Calculations on PbICl (lead chloride iodide) in Pnma, #62 with r2SCAN+rVV10 yield a static dielectric constant of 68.8.
Calculations on KSnAs (potassium tin arsenide) in P63mc, #186 with r2SCAN+rVV10 yield a static dielectric constant of 11.1.
With r2SCAN+rVV10, we obtain for RbSrCl3 (rubidium strontium chloride) in Pnma, #62 a static dielectric constant of 6.5.
With r2SCAN, we obtain for Sm2WSiO8 in I-4, #82 a static dielectric constant of 16.2.
With r2SCAN+rVV10, we obtain for Tl3HgBr5 (thallium mercury bromide) in P4/mmm, #123 a static dielectric constant of 39.5.
With r2SCAN, we obtain for YTiNbO6 in P21/c a static dielectric constant of 57.0. In the lab, YTiNbO6 (Pbcn) shows a static permittivity of 19 (ceramic, at 8.2 GHz).
With r2SCAN, we obtain for wolframite-type magnesium molybdate in P2/c, #13 a static dielectric constant of 14.5. In experiments on MgMoO4 (C2/m), the static permittivity is 7 (polycrystal, microwave measurement).
With LDA, we obtain for BaSiN2 in Cmce a static dielectric constant of 15.5.
Calculations on Na4SiO4 (sodium orthosilicate) in P-1, #2 with r2SCAN yield a static dielectric constant of 6.2.
Calculations on alpha-aluminum arsenate with r2SCAN yield a static dielectric constant of 4.9.
With r2SCAN+rVV10, we obtain for CaV2O6 in C2/m a static dielectric constant of 11.7. In the lab, it shows a static permittivity of 10.2 (powder, microwave dielectric measurement).
With r2SCAN+rVV10, we obtain for BiSbSeS2 in R3m, #160 a static dielectric constant of 107.5.
Calculations on zircon-type ScVO4 in I41/amd with r2SCAN yield a static dielectric constant of 17.6.
Calculations on Li6Zr4S11 (lithium zirconium sulfide) in C2/m, #12 with r2SCAN yield a static dielectric constant of 29.3.
With HSE06, we obtain for CsTi2O3F3 in F-43m a static dielectric constant of 17.1.
Calculations on ZnGeTe5 in I-4, #82 with r2SCAN+rVV10 yield a static dielectric constant of 23.1.
With r2SCAN, we obtain for CdTiO3 in Pna21 a static dielectric constant of 109.6. Measurements on CdTiO3 (orthorhombic distorted perovskite, Pnma) find a static permittivity of 250 (298 K).
Calculations on WZ indium arsenide with HSE06+D3 yield a static dielectric constant of 13.1. In experiments on InAs (zinc blende, F-43m), the static permittivity is 15.15 (300 K).
With r2SCAN, we obtain for ordered BaHf0.5Zr0.5O3 in P4/mmm, #123 a static dielectric constant of 44.8.
Calculations on SrZn2As2 (strontium zinc arsenide) in P-3m1, #164 with r2SCAN+rVV10 yield a static dielectric constant of 17.7.
Calculations on ordered Cs0.5Na0.5AcO2 in R3m, #160 with r2SCAN yield a static dielectric constant of 16.2.
Calculations on KMgScTe3 (potassium magnesium scandium telluride) in Cmcm, #63 with r2SCAN yield a static dielectric constant of 16.0.
Calculations on NaSnP in P63mc with r2SCAN+rVV10 yield a static dielectric constant of 13.9.
With r2SCAN+rVV10, we obtain for BiTeCl (bismuth tellurochloride) in Pnma, #62 a static dielectric constant of 40.9.